C2H6N4O (P21/c): theory against experiment

Volume
- calculated, r2SCAN+rVV10: 8.64 Å³/atom
- lab: 9.18 Å³/atom (diffraction)